First-principles data

When Mo7Ag in C2/m, No. 12 ((001) in-plane biaxial strain of +2%, no out-of-plane cell relaxation) is calculated with DFT-PBEsol, the average nearest-neighbour interatomic distance is 2.700 Å, the shortest bond length from Mo to its first coordination sphere is 2.683 Å and the first-shell Mo bond distance (max.) is 3.255 Å.

When MnFe2Co in C2/m, No. 12 (uniaxial ε_[100] = -3.6%, ε⊥ = 0) is calculated with DFT-PBE, the average nearest-neighbour interatomic distance is 2.374 Å, the shortest bond length from Mn to its first coordination sphere is 2.369 Å and the first-shell Mn bond distance (max.) is 2.460 Å.

When IrTe2 in P-3m1, No. 164 is calculated with DFT-PBEsol, the average volume per atom is 23.8 Å^3/atom. As measured, IrTe2 (C2) has a volume of 23.77 Å³/atom (100 K, diffraction).

When Nb4ZrN5 in R-3m, No. 166 is calculated with MACE-MPA-0 (machine-learned potential), the formation enthalpy is -1.10 eV/atom.

When InGaScSb3 in I4mm, No. 107 is calculated with MACE-MPA-0 (machine-learned potential), the bulk elastic modulus is 45 GPa.

We ran MACE-MPA-0+D3(BJ) (machine-learned potential) on MgAl2SiO6 in P-6m2, No. 187 and found that its lowest zone-centre optic mode frequency (negative when imaginary) is -123.9 cm-1.

We ran DFT-PBEsol on InAl3N3As in P3m1, No. 156 and found that its ρ is 4.561 g/cm³, its average nearest-neighbour interatomic distance is 1.998 Å, its cell parameter a is 3.379 Å, its cell parameter along the c axis is 11.51 Å and its average distance from the Al site to its first coordination shell is 1.972 Å.

When La2ScAlO6 in Fm-3m, No. 225 is calculated with MACE-MPA-0 (machine-learned potential), the lowest zone-centre optic mode frequency (negative when imaginary) is -218.6 cm-1.

When GeSi3O8 in P2/m, No. 10 (lattice fixed to that of SnSi3O8) is calculated with PW91, the electron effective mass is 0.35 m_e.

When BaTiGe in P4/nmm, No. 129 ((001) in-plane biaxial strain of +1.6%, no out-of-plane cell relaxation) is calculated with DFT-PBE, the N(E) within ~0.2 eV of EF is 1.385 states/eV per atom, the strain energy Es is 3.595 meV per atom and the average in-plane stress (tensile positive) is 1.183 GPa.

We ran DFT-PBEsol on W2MoN3 in R3, No. 146 (biaxially strained by +1.6% in the (0001) plane) and found that its lattice strain Δd/d0 of the (0001) planes is -1.245 %.

We ran DFT (LDA) on Sn3SSe2 in P-3m1, No. 164 (P = 3 GPa) and found that its average volume per atom is 23.7 Å^3/atom.